DFT (LDA) run on trigonal AlAsGaN [P3m1], biaxially strained by -3% in the (0001) plane finished: theoretical band gap = 0.00 eV
DFT-r2SCAN run on orthorhombic B4MnMo [Pmmm] finished: theoretical band gap = 0.00 eV
PW91 run on alpha-cristobalite germanium dioxide [P41212], biaxially strained by -1.6% in the (110) plane finished: theoretical band gap = 3.46 eV [experimental value: unstrained GeO2 (rutile, P42/mnm): band gap = 4.68 eV (10 K, optical absorption)]
GW (G₀W₀@PBEsol) run on trigonal ordered Sc0.5Al0.5N [P3m1], at 5 GPa finished: theoretical band gap = 4.51 eV
DFT-r2SCAN run on Cs2NaInF6 [Fm-3m] finished: theoretical band gap = 6.51 eV
DFT (LDA) run on Sn2S3Se, sheet finished: theoretical band gap = 0.96 eV
DFT-PBEsol run on monoclinic TaW3 [P2/m], at the lattice parameters of W3Mo finished: theoretical band gap = 0.00 eV
DFT-r2SCAN run on cubic GeTe [Fm-3m], +1.5% biaxial strain in the (001) plane (remark: doubtful: the gap is so narrow that the bands may be crossed or inverted) finished: theoretical band gap = 0.13 eV [experimental value: unstrained GeTe (amorphous): optical gap = 0.7 eV (amorphous)]
SCAN run on SSeSn, two-dimensional (2D) nanosheet, +4.8% equibiaxial in-plane strain finished: theoretical band gap = 1.48 eV
DFT-r2SCAN run on rhombohedral AsKOSi [R3m] finished: theoretical band gap = 0.82 eV
DFT-r2SCAN run on monoclinic N6Nb4TaZr [C2/m], biaxially strained by +2% in the (100) plane finished: theoretical band gap = 0.00 eV
DFT-HSE06 run on rhombohedral AsBiGaIn [R3m] finished: theoretical band gap = 0.00 eV
DFT-PBEsol run on rhombohedral LuO3Y [R3c], uniaxial strain ∥ [11-20]: +1.5%, transverse dimensions constant finished: theoretical band gap = 4.13 eV
DFT-PBEsol run on AlB2-type niobium diboride, ε_[0001] = -2%, uniaxial finished: theoretical band gap = 0.00 eV [experimental value: unstrained NbB2 (AlB2 type, P6/mmm): band gap = 0 eV (a metal, no gap)]
HSE06@PBE run on double perovskite La2LiO6Ru, biaxially strained by -1.5% in the (010) plane finished: theoretical band gap = 2.16 eV
PBE0@PBE run on orthorhombic ordered Si0.5Ge0.5 [Pmm2] finished: theoretical band gap = 1.67 eV [experimental value: Si0.5Ge0.5 (alloy, amorphous): optical gap = 1.45 eV (film, hydrogenated a-Si,Ge:H, about 50 at.% Ge, glow discharge, Tauc plot)]
HSE06@PBE run on tetragonal ordered Zr0.5Hf0.5O2 [P-4m2], biaxially strained by +1% in the (001) plane finished: theoretical band gap = 6.11 eV
PBEsol+U run on ideal β-cristobalite silica finished: theoretical band gap = 5.48 eV [experimental value: SiO2 (phase not stated): band gap = 8.8 eV]
BLYP run on cubic ordered Mg0.5Zn0.5Ga2O4 [F-43m] finished: theoretical band gap = 2.97 eV [experimental value: Mg0.5Zn0.5Ga2O4 (alloy, spinel, Fd-3m): optical gap = 4.75 eV (single crystal, optical absorption)]
PBE+D3(BJ) run on trigonal ordered Ga0.5Al0.5Se0.5S0.5 [P3m1] finished: theoretical band gap = 1.24 eV
DFT-PBE run on trigonal Mo2Nb [P-3m1], strained +1.5% in shear between [1-100] and [0001] finished: theoretical band gap = 0.00 eV
DFT (LDA) run on monoclinic ordered Sc0.5Al0.25In0.25N [Cm] finished: theoretical band gap = 1.21 eV
GW (G₀W₀@PBE) run on trigonal ordered MoSSe0.5Te0.5 [P3m1], ε_[0001] = +2%, uniaxial (remark: doubtful) finished: theoretical band gap = 0.87 eV
PBE+D4 run on Bi2O3 [P-3m1], at 4.5 GPa finished: theoretical band gap = 1.00 eV [experimental value: Bi2O3 (phase not stated): band gap = 2.8 eV (n-type electrode)]